When the (110) facet of zinc-blende BP (6.4 Å thick) is calculated with PBEsol, the theoretical direct band gap is 1.462 eV. Experimentally, BP (F-43m) has a smallest direct gap of 4.25 eV (film, photo- and electroreflectance).
When Ga substituting for Si in beta-Si3N4 [P63/m] (16.7% Ga) is calculated with PBE, the theoretical largest gap near E_F is 4.128 eV and the theoretical E_LUMO − E_HOMO is 0.000 eV. Experimentally, undoped Si3N4 (amorphous) has a band gap of 5.0 eV (stoichiometric).